Simulation summary

KPdH<sub>2</sub> [P4/mmm, tetragonal]
functional: r2SCAN+rVV10
charge-current spin polarization P<sub>j</sub> (majority spin positive): 0.0 %
root mean square Fermi velocity: 11.24 10⁵ m/s
smallest principal value of the plasma frequency tensor: 1.57 eV
ρλ product: 20.9 10⁻¹⁶ Ω m²
ρ<sub>0λ</sub> along the optimal transport axis: 14.6 10⁻¹⁶ Ω m²
(ρλ)_max (worst axis): 146.6 10⁻¹⁶ Ω m²

PI<sub>3</sub> [P6<sub>3</sub>cm, hexagonal]
functional: r2SCAN+rVV10
formation energy: -0.1 eV per atom
experimental value: PI3 (P63): formation enthalpy = -0.118 eV/atom (298 K, relative to white phosphorus)

CuSi<sub>4</sub>P<sub>3</sub> [R3m, rhombohedral]
functional: HSE06
volume: 18 Å^3/atom

NaMgSb [P4/nmm, tetragonal]
functional: r2SCAN+rVV10 with independent particles and r2SCAN+rVV10's gap
electronic contribution to the relative permittivity at the independent-particle level: 8.49
difference in optical absorption threshold between polarizations: 0.35 eV

ScGeH [I4<sub>1</sub>/amd, tetragonal]
functional: r²SCAN
volumetric mass density: 4.99 g/cm3
decomposition energy (negative if stable): 40 meV atom⁻¹
E<sub>coh</sub> per atom: 4.05 eV per atom
DOS at E<sub>F</sub>: 0.25 per eV per atom

NbW<sub>2</sub>Te<sub>3</sub> [P2<sub>1</sub>/m, monoclinic]
functional: r2SCAN+rVV10, from the Fermi surface
mean plasma frequency: 1.74 eV

Th<sub>3</sub>OsRhSb<sub>3</sub> [P3m1, trigonal]
functional: r²SCAN
net magnetization: 0.0 μB/atom

PbIn<sub>2</sub>S<sub>4</sub> [Fd-3m, cubic]
functional: r2SCAN+rVV10
formation energy: -0.7 eV per atom

Ag1 Cs2 F6 Ga1 [#225]
functional: a learned potential, harmonic, on a structure that the potential relaxed and DFT didn't
lowest Γ-point optical phonon frequency from a machine-learned potential (negative if imaginary): 79 cm⁻¹
MLIP highest zone-center phonon frequency without the non-analytical correction: 545 cm⁻¹
MLIP-predicted frequency of the softest cell-doubling mode (negative for an unstable mode): 48 cm⁻¹
largest imaginary phonon frequency from a machine-learning potential (given as negative, 0 if none): 0 cm⁻¹
maximum phonon frequency (machine-learning potential): 545 cm⁻¹
average vibrational frequency calculated with a machine-learned force field: 210 cm⁻¹

In<sub>3</sub>AsSe<sub>3</sub> [Amm2, orthorhombic]
functional: r²SCAN
rate of energy dissipation of a hot electron by POP scattering: 0.364 eV/ps
effective mass m* of hot electrons: 0.126 m0
hot-hole cooling rate due to polar phonons: 1.396 eV/ps
hot-hole mass: 1.269 m0
Pekar factor 1/ε<sub>∞</sub> − 1/ε_0 for hot-carrier cooling: 0.0487

Sc<sub>2</sub>CS [R-3m, rhombohedral]
functional: r2SCAN+rVV10
volume: 15 Å^3/atom

hexagonal Li3Sb [P63/mmc]
functional: HSE06
computed lowest direct bandgap: 2.43 eV
experimental value: Li3Sb (Fm-3m): smallest direct gap = 3.1 eV (film, optical)